Calculated properties

Crystal  Space group  Case  Theory  Remark  Theoretical lowest direct bandgap [eV]  observed
cubic BAs  -  on the r2SCAN structure  r2SCANh  -  3.98  smallest direct gap = 4.12 eV (298 K, ellipsometry)
ZnTe  F-43m  -  B3LYP  -  2.05  band gap = 2.26 eV
KNO₃ phase II  -  -  HSEsol  -  5.09  -
A-type Pr₂O₃  -  on the r2SCAN structure  DD-RSH-CAM  4f levels left out  6.67  -
TlAsSe2  P21/c  -  LDA  -  0.52  -
LiSrAl₃N₄  P1̄, no. 2  on the r2SCAN structure  PBEsol-1/2  -  5.35  -
chalcopyrite CuInS₂  -  on the r2SCAN structure  CAM-B3LYP  -  3.80  band gap = 1.53 eV (chalcopyrite, 300 K)
Li₂In₂SiSe₆  Cc, no. 9  on the r2SCAN+rVV10 structure  HSE06  -  2.46  band gap = 2.54 eV (powder)
c-Zr₃N₄  -  -  B3LYP  -  2.16  band gap = 1.6 eV (cubic Th3P4 type, direct; spectroscopy combined with theory, soft X-ray spectroscopy)
K₂AgIn₃Se₆  C2/c, no. 15  on the r2SCAN+rVV10 structure  DD-r2SCANH with spin-orbit coupling  -  2.57  -
NaInTe₂  I4/mcm, no. 140  on the r2SCAN+rVV10 structure  G₀W₀@r2SCAN  -  1.88  -
CsVO₃  Pbcm, no. 57  on the r2SCAN structure  an optimally tuned hybrid with spin-orbit coupling  -  5.73  -
SnP₂S₆  R3, no. 146  -  HSE06  -  2.52  -
tetragonal LaOCl  -  -  r2SCAN+rVV10  -  4.48  -
K2PdSe10  Pbam  -  SCAN  -  1.06  -
Bi₂CdS₄  C2/m, no. 12  on the r2SCAN+rVV10 structure  G₀W₀@r2SCAN  -  2.22  -